Computed values

AlGa3P3As (Cm) / GGA-PBEsol / atomic volume 20.8 Å3/atom
monoclinic HfO2, W_Hf center, 1 out of 8 / GGA-PBE / lattice constant a 5.153 angstrom / b-axis length 5.194 angstrom / lattice constant c 5.332 angstrom / average nearest-neighbor distance at the 7-coordinate dopant site 2.122 angstrom / relative change in mean atomic volume -1.036 %
LaMnSi2 (Cmcm), (001) face, 4.0 Å thick layer / GGA-PBE / mean distance to the closest neighbouring atom 2.568 angstrom / film thickness (nucleus to nucleus) 2.142 angstrom / closest atom–atom distance 2.395 angstrom
ZrPtSi2 (Pmn21), (100) face, 8.1 Å thick layer / rev-vdW-DF2 (remark: doubtful: it includes the strain energy of another functional's geometry) / surface energy σ 1.41 J/m2
tetragonal YBa2Cu3O6, (101) face, 3.7 Å thick layer / PW91 / density of states within about 0.2 eV of the Fermi energy 1.038 states/eV per atom
AgIn (P3m1) / PET-OMAD-S (machine-learned potential) / atomic volume 20.4 Å3/atom
PdPt3 (Pm-3m), (111) surface, 9.1 Å film / EAM (force field) / surface energy σ 2.02 J/m2
K2ZrO3 (Pnma) / GGA-PBEsol / computed largest eigenvalue gap in the neighborhood of the Fermi level 3.773 eV / computed energy gap between occupied and unoccupied states 3.773 eV
4H-ZnS / GGA-PBE / lattice constant a 3.848 angstrom / lattice constant c 12.60 angstrom; vs expt.: a = 3.81, c = 12.45 Å (4H)
Ge2Sb2S5 (P-3m1) / LDA (remark: doubtful: the gap is so narrow that the bands may be crossed or inverted) / computed energy band gap 0.13 eV
As (Cmce) / PBEsol+D3(BJ) / density of states within about 0.2 eV of the Fermi energy 0.096 states/eV per atom
Sn2Si4CGe5 (P1), V_Ge (q = 0) center (site 2 of 5), 24-site supercell, all Δμ = 0 relative to the elemental phases / LDA (remark: doubtful: it includes the strain energy of another functional's geometry) / ΔE_f 1.60 eV
ScBN2 (C2/m), (001) face, 9.8 Å thick layer / GGA-PBE / density of states within about 0.2 eV of the Fermi energy 0.136 states/eV per atom
MgZn3O4 (Amm2), (010) face, 7.9 Å thick layer / GGA-PBE (remark: doubtful: the gap is so narrow that the bands may be crossed or inverted) / computed energy band gap 0.07 eV; vs expt.: MgZn3O4 (alloy, P63mc): band gap = 3.83 eV (film, optical absorption)
ZrPtSe3Te (Cm), 2D sheet, 2-layer-thick film / PBE+D3(BJ) / mean distance to the closest neighbouring atom 2.586 angstrom / height difference Δz between the highest and lowest atoms 9.770 angstrom / average layer spacing d_avg 6.221 angstrom
wurtzite GaP (P63mc), (11-20) face, 11.6 Å thick layer / GGA-PBE / surface energy σ 0.65 J/m2; vs expt.: GaP (F-43m): surface energy = 1.5 J/m² (single crystal, (110) face, indentation bend fracture)
IrO2 (P42/mnm), (001) face, 7.9 Å thick layer / GGA-PBE (remark: doubtful: it includes the strain energy of another functional's geometry) / surface energy σ 2.49 J/m2
Na2AgCuI4 (P-42m) / PBE+D3 (remark: doubtful) / largest normal-mode wavenumber at the simulation cell's Brillouin-zone center 377.9 cm⁻¹
Mg2ZnO3 (P21/m), (100) face, 10.2 Å thick layer / PBE+U (remark: doubtful: it includes the strain energy of another functional's geometry) / surface energy σ 2.57 J/m2
GaAlB2N4 (Cm) / GGA-PBEsol / polycrystalline longitudinal sound velocity 10.46 km/s / speed of sound (shear waves, polycrystal) 6.128 km/s / θ_D from elastic constants 1001 K
Mg2Cd4Se3Te3 (P3m1), Sb_Cd center (site 2 of 4), 1 out of 12 / MACE-MPA-0 (machine-learned potential) / ΔE_sub 1.90 eV
Ti4Si3Ge (Fmmm), As substituting for Si (next to 2 Ge, 2 Si and 8 Ti), 8.33% As / r²SCAN / density of states within about 0.4 eV of the Fermi energy 0.563 states/eV per atom
Ta2PdSe6 (C2/m), Pd_Ta (q = 0) center, cell size N_atoms = 27 / rev-vdW-DF2 / average outward relaxation of the first-neighbor shell around the defect 0.051 angstrom / displacement d_max of the most displaced host atom 0.196 angstrom
HfSnO4 (Pnc2), (010) face, 4.9 Å thick layer / r²SCAN / surface energy σ 2.04 J/m2